First-principles data

Compound & Symmetry & Functional & Calculated energy gap [eV] & experiment \\
\hline
SrBrI & P4/nmm & SCAN+rVV10 & 4.24 & SrBrI (Pnma): optical gap 5.7 eV (78 K) \\
AgCu2AlS4 & I-42m & HSE12s & 0.00 & - \\